Computed values

When orthorhombic Ag2PdO2 (Immm, #71) (-2% isotropic strain within the (010) plane) is calculated with r²SCAN, the lowest optical phonon at the zone centre (negative if imaginary) is 31.57 cm⁻¹.
When AgBSi4N4 (P-43m) is calculated with r²SCAN, the calculated band gap is 0.79 eV.
We ran mTASK on monoclinic AuTlI4 (C2/m, #12) and found that its calculated smallest direct gap is 0.932 eV.
We ran r²SCAN on Y6UO12 (R-3) (remark: doubtful: it includes the strain energy of another functional's geometry) and found that its formation energy is -3.90 eV per atom.
We ran PET-OMat-S (machine-learned potential) on trigonal MgHg5Se2Te4 (P3m1, #156) (remark: without LO-TO splitting) and found that its highest zone-center phonon frequency is 250 cm⁻¹.
We ran GGA-PBEsol on tetragonal CsAgCdS2 (I-4m2, #119) and found that its volume is 25.4 Å³ per atom.
We ran GGA-PBEsol on Ti2CN (C2/m) (+3% uniaxial strain along [100]) and found that its volume is 9.8 Å³ per atom.
We ran DFT-LDA on tetragonal Ba2Sr2Se3Te (I4/mmm, #139) (at p = 2 GPa) and found that its mean electron effective mass is 0.33 electron masses.
When MgAl (C2/m) is calculated with PET-OMat-S (machine-learned potential), the formation energy is 0.02 eV per atom.
When orthorhombic V5AgC2 (Immm, #71) is calculated with GGA-PBEsol, the lowest optical phonon at the zone centre (negative if imaginary) is 131.8 cm⁻¹.
When rhombohedral Mg2Zn5Se2Te5 (R3m, #160) is calculated with PET-OMat-S (machine-learned potential), the formation energy is -0.66 eV per atom.
When CuPt-ordered InGaSb2 (R3m) is calculated with DFT-LDA, the formation energy is -0.11 eV per atom.
We ran TASK on orthorhombic Al5P2AsSb2 (Imm2, #44) (at p = 6 GPa) and found that its hole mass (harmonic mean over directions) is 0.301 m_e.
We ran r²SCAN on orthorhombic CsMg2Cu2As3 (Pmmm, #47) (at p = 1.5 GPa) and found that its density of states within about 0.2 eV of the Fermi level is 0.449 states/eV per atom.
We ran HSE on Mn2MoN (P-6m2) and found that its net magnetic moment is 1.53 μB per atom.
When orthorhombic MgInH5 (Immm, #71) is calculated with MS0, the formation energy is 0.07 eV per atom.
When Sr2SnH8 (C2/m) is calculated with DFT-LDA (remark: doubtful: it includes the strain energy of another functional's geometry), the formation energy is -0.24 eV per atom.
When cubic HfTa (Pm-3m, #221) (-2.25% isotropic strain within the (001) plane) is calculated with GGA-PBEsol (remark: without LO-TO splitting), the highest zone-center phonon frequency is 144 cm⁻¹.
We ran r²SCAN on trigonal TaMoFe4 (P-3m1, #164) and found that its density of states within about 0.4 eV of the Fermi level is 0.988 states/eV per atom, its spin polarisation near the Fermi level is -2.03 % and its largest spin moment on one atom is 2.340 μB.
We ran DFT-LDA on C8Br8O2Te2 (P-1) and found that its calculated smallest direct gap is 0.785 eV.
We ran CHGNet 0.3.0 (machine-learned potential) on Cu (Fm-3m) and found that its volume is 11.8 Å³ per atom. Experimentally, Cu (Fm-3m) has a volume of 11.49 Å³/atom (180 K, diffraction).
We ran HSE on MgAu2SnSe4 (I-4) and found that its formation energy is -0.45 eV per atom.
When orthorhombic PtTi (Pnma, #62) is calculated with PET-OMAD-S (machine-learned potential), the volume is 15.2 Å³ per atom. Experimentally, PtTi (Pm-3m) has a volume of 16.26 Å³/atom (diffraction).
When rhombohedral Al13C2 (R-3m, #166) is calculated with HISS, the calculated band gap is 0.00 eV.